Computed values

Calculations on Fe2Ru9Ag (space group P4/mmm) with PET-OMat-S (machine-learned potential) yield a mean atomic volume of 13.6 A^3/atom.
Calculations on VSe (space group Cmcm) (+1.5% uniaxial strain along [010]) with PBEsol yield a mean atomic volume of 16.9 A^3/atom. In the lab, unstrained VSe (P63/mmc) shows a volume of 16.59 Å³/atom (diffraction).
Calculations on CdMnS2 (space group Cm) (-0.5% (100) biaxial strain) with MACE-MPA-0 (machine-learned potential) yield a mean atomic volume of 24.2 A^3/atom.
Calculations on GaAs5Se6Te3 (space group P3m1) with rev-vdW-DF2 yield a mean atomic volume of 24.4 A^3/atom.
With r2SCAN, we obtain for InBPSb (space group P3m1) (-3.6% uniaxial strain along [1-100]) a mean atomic volume of 21.4 A^3/atom.
Calculations on Li3UO4 (space group I4/mmm) with PBEsol yield a mean atomic volume of 10.3 A^3/atom.
Calculations on RhCo3Ag (space group R3m) with PBEsol yield a mean atomic volume of 12.5 A^3/atom.
Calculations on Zn4Hg3Se3Te4 (space group R3m) with r2SCAN yield a mean atomic volume of 28.9 A^3/atom.
With GAM, we obtain for Ti2Co2SiGe (space group P2_1/m) (at 8 gigapascals) a mean atomic volume of 12.5 A^3/atom.
Calculations on tetragonal SrCuO2 (-1.2% (100) biaxial strain) with PBEsol yield a mean atomic volume of 12.7 A^3/atom.
With LDA, we obtain for Na2AgAuTe2 (space group P-6m2) a mean atomic volume of 24.5 A^3/atom.
Calculations on Ti3Co3Cu4 (space group P3m1) with PET-OMat-S (machine-learned potential) yield a mean atomic volume of 12.9 A^3/atom.
Calculations on SrAg3Al2 (space group P6/mmm) with PBEsol yield a mean atomic volume of 20.1 A^3/atom.
With PBEsol, we obtain for Pd8Se7S (space group P1) (at 3 gigapascals) a mean atomic volume of 18.7 A^3/atom.
Calculations on ZrNiSi (space group Pnma) with PBEsol yield a mean atomic volume of 14.6 A^3/atom.
Calculations on CaTl2As2 (space group P6_3/mmc) with r2SCAN yield a mean atomic volume of 28.5 A^3/atom.